[HISS] Ca6La3SrBa2 in I4mm, no. 107, biaxial ε∥ = -1.5%, (110) plane: computed bandgap energy = 0.00 eV
[HSE06] AlCuPd2 in P4/mmm, no. 123: computed bandgap energy = 0.00 eV
[HSE06] Zn3AgSc3Si2 in P-62m, no. 189: computed bandgap energy = 0.00 eV
[HSE06] Zr2SnN in P63/mmc: computed bandgap energy = 0.00 eV
[BLYP] AlCuSc2 in Amm2, no. 38: computed bandgap energy = 0.00 eV
[HSE06] CuIn2O4 in P4/ncc, no. 130 (remark: not the ground state): computed bandgap energy = 1.57 eV
[r2SCAN50] PbNa2K2O4 in C2/m, no. 12: computed bandgap energy = 4.93 eV
[HSE06] BiInO3 in Pna21, +1.2% biaxial strain in the (001) plane: computed bandgap energy = 4.19 eV
[HSE12] Pd2ScMg2 in C2/m, no. 12: computed bandgap energy = 0.00 eV
[DD-RSH-CAM] Ce2N2S in P-3m1, no. 164: computed bandgap energy = 2.44 eV
[AM05+U] ilmenite-type TiNiO3, ε_[1-100] = +4.5%, uniaxial (remark: not the ground state): computed bandgap energy = 2.98 eV
[DSH] ordered Ba0.75Sr0.25O in Pm-3m, no. 221: computed bandgap energy = 4.89 eV
[rVV10] HfTi2S6 in R-3, on the lattice of HfZr2S6 (remark: doubtful: the cells may differ in a second way, such as a distortion that only some of them made, so their differences needn't come from the stated change): computed bandgap energy = 0.67 eV
[LC-ωPBE] VRuTaO6 in P42nm (remark: doubtful): computed bandgap energy = 6.60 eV
[LDA] CuZnSr3O5 in Imm2, no. 44: computed bandgap energy = 0.00 eV
[HSE06] AlNiFeTi in F-43m, no. 216, biaxial ε∥ = +4.5%, (001) plane (remark: doubtful): computed bandgap energy = 0.00 eV
[B1WC] AlLiSe2 in P-3m1, no. 164: computed bandgap energy = 2.70 eV; vs expt.: AlLiSe2 (Pna21): band gap 3.6 eV (powder, optical band gap)
[M11] ScSrBaSbO6 in Cm, no. 8: computed bandgap energy = 11.31 eV
[optB88-vdW] CuRuNbMo in P2/m, no. 10, same cell size and shape as TaNbRuCu: computed bandgap energy = 0.00 eV
[HSEsol] ZrLiSe2 in P-3m1, no. 164, ε_[0001] = +0.75%, uniaxial: computed bandgap energy = 0.00 eV
[GGA-PBEsol] W2NbC in Cmcm, no. 63: computed bandgap energy = 0.00 eV
[HSE06] Fe5Hf in F-43m, no. 216, ε_[110] = +2.4%, uniaxial: computed bandgap energy = 0.00 eV
[GGA-PBEsol] Zn2GaGe in R3m, no. 160: computed bandgap energy = 0.00 eV
[HSE06] Cd2K3Cl7 in I4/mmm, no. 139: computed bandgap energy = 3.92 eV